Computed values

Experiment gives Fe2GeO4 (Fd-3m) a volume of 10.63 Å³/atom (diffraction). According to CHGNet 0.3.0 (machine-learned potential), spinel Fe₂GeO₄ has an atomic volume of 11.1 Å³/atom.

At the PBE level, Al₃PAs₂ (Imm2) shows a bulk modulus B0 of 72 GPa.

According to PBE, a (001)-oriented Au surface (Im-3m) (film thickness 8.3 Å) has an avg. NN distance rNN of 2.835 Å, a geometric slab thickness excluding atomic radii of 6.469 Å and a shortest interatomic distance of 2.825 Å.

At the r2SCAN level, the tantalum niobium antimonide Ta₅NbSb₂ (P-4m2) shows a mass density of 14.04 g/cm³, an avg. NN distance rNN of 2.713 Å, a unit cell dimension a of 5.280 Å, a c of 5.266 Å, a mean Nb–neighbor distance (14 nearest neighbors) of 3.067 Å and a mean Ta–neighbor distance (14 nearest neighbors) of 3.065 Å.

According to PBEsol, Ti₄V₄Mn₄Fe₃Co (I4mm) has a formation energy of -0.35 eV/atom.

According to PBE, neutral antisite titanium on the scandium sublattice (Ti_Sc) in scandium titanium nitride Sc₃TiN₄ (Pm-3m) (simulation box of 32 atoms) has a density of states within about 0.4 eV of the Fermi energy of 0.202 states/eV per atom.

According to HSE06, Si substituting for Sb in a sheet of BiSbTe3 (under +0.8% of biaxial strain in its plane, 25% Si) (remark: doubtful) has a total magnetic moment per cell of 0.500 μ_B and a largest single-site spin moment (m_max) of 0.075 μ_B.

At the PBEsol level, monoclinic LaTaO4 (P21/c) shows a calculated maximum gap around the Fermi energy of 3.414 eV and a calculated occupied-unoccupied gap of 3.414 eV.

According to r²SCANh+D4, cadmium replacing gallium (Cd_Ga) (site 1 of 3) in InGa₃Se₃S (P3m1) (16.7% Cd doping) (remark: doubtful) has a total magnetic moment per cell of 0.280 μ_B and a largest single-site spin moment (m_max) of 0.177 μ_B.

According to PBE, Li2AgSb (Cmcm) has a unit cell dimension a of 8.096 Å, a b-axis length of 7.389 Å and a c of 5.545 Å.

At the r²SCAN+rVV10 level, Mg₂BrCl₃ (C2/m) shows a calculated minimum direct band gap of 5.916 eV.

At the PBEsol level, the (001) surface of CoFe (Imma) (15.9 Å film) shows an E_surf of 2.62 J m-2.

At the PW91 level, a (100)-oriented intermetallic Cu₂NiSn surface (Pmmn) (film thickness 6.4 Å) shows a density of states within about 0.2 eV of the Fermi energy of 0.544 states/eV per atom.

According to LDA, P substituting for C (site 1 of 2) in Si5C2Ge3 (Cm) (1 in 6) has an energy of substitution of -1.80 eV.

At the PBEsol level, a 2D sheet of Bi₂Se₂Te shows an E_vac − E_CBM of 4.90 eV.

According to PBEsol, manganese replacing tantalum (Mn_Ta) in tantalum niobium carbide Ta₂Nb₄C₃ (P-3m1) (25% Mn doping) has a density of states within about 0.4 eV of the Fermi energy of 0.507 states/eV per atom, a spin polarization near EF of 4.40 %, a total magnetic moment per cell of 0.852 μ_B and a largest single-site spin moment (m_max) of 1.050 μ_B.

At the PBE+D3(BJ) level, a 2D sheet of lead tin bromide PbSnBr₆ (R3) (layer count 1) shows an energy of cleavage of 0.19 J m-2.

Experiment gives bulk SiO2 (quartz, P3121) a band gap of 9.0 eV (approximate). According to PBE0@PBE, a (110)-oriented SiO₂ surface (I-4) (film thickness 18.8 Å) has a calculated energy gap of 6.43 eV.

At the PET-OMat-S (machine-learned potential) level, Re substituting for Mo in TaMoCo6 (P4/mmm) (1 in 4) shows an energy of substitution of 0.27 eV.

According to LDA, the (11-20) surface of GaAl2As3 (P3m1) (6.0 Å film) has an E_vac − E_CBM of 5.10 eV.

At the PET-OMat-S (machine-learned potential) level, a 2D sheet of 1T-SnS₂ (layer count 1) (remark: doubtful: it includes the strain energy of another functional's geometry) shows a formation energy of -0.39 eV/atom.

According to PET-OMAD-S (machine-learned potential), a (100)-oriented matlockite-type BaFCl surface (film thickness 8.9 Å) has an E_surf of 0.42 J m-2.

At the PBE level, sulfur replacing phosphorus (S_P) (next to 4 Ga) in gallium aluminum phosphide Ga₃AlP₄ (Amm2) (1 in every 16 substituted) shows a unit cell dimension a of 3.931 Å, a b-axis length of 7.800 Å, a c of 10.94 Å, a ⟨dNN⟩ (dopant site, 4-fold coordination) of 2.476 Å and a volume change per atom of 0.379 %.

When MgZn2O3 (alloy, P63mc) is measured, the band gap is 3.99 eV (film, optical transmission). At the PBEsol level, the magnesium zinc oxide MgZn₂O₃ (P3m1) shows a calculated energy gap of 1.20 eV.

At the r2SCAN level, a neutral C interstitial in Ge3C (P63mc) (32-atom cell) shows a density of states within about 0.4 eV of the Fermi energy of 0.207 states/eV per atom.

At the r2SCAN level, molybdenum replacing niobium (Mo_Nb) in intermetallic TiNbRu₄Al₂ (R-3m) (1 in every 4 substituted) shows an energy of substitution of 0.72 eV.

At the rVV10 level, a sheet of Ge2SSe (Pmc21) (2 layers) shows an avg. NN distance rNN of 2.508 Å, a geometric thickness (center to center of the outermost atoms) of 8.136 Å and a mean interlayer d-spacing of 5.501 Å.

According to r2SCAN, the (110) surface of L10 NiFe (P4/mmm) (7.0 Å film) has a density of states within about 0.2 eV of the Fermi energy of 0.908 states/eV per atom, a spin polarization near EF of -69.94 % and a largest single-site spin moment (m_max) of 3.113 μ_B.

According to PBEsol, Pb₆SSe₂Te₃ (C2/m) has a unit cell dimension a of 7.634 Å, a b-axis length of 13.22 Å, a c of 7.627 Å, a mass density of 8.310 g/cm³, an avg. NN distance rNN of 3.050 Å and a conventional-cell β of 109.5 degrees.

According to AM05, a neutral carbon interstitial (Cᵢ) in SnSi₂C₃ (I-4m2) (simulation box of 30 atoms) (remark: doubtful: the moment doesn't fit the electron count, so bands are partly filled on this k-mesh) has a calculated maximum gap around the Fermi energy of 0.413 eV and a calculated occupied-unoccupied gap of 0.000 eV.

At the EAM (force field) level, the (0001) surface of Zr3Al (P63/mmc) (5.0 Å film) shows an E_surf of 1.21 J m-2.

According to PBE, the (100) surface of thallium gallium selenide TlGaSe₂ (I4/mcm) (film thickness 11.7 Å) has an IP of 5.44 eV.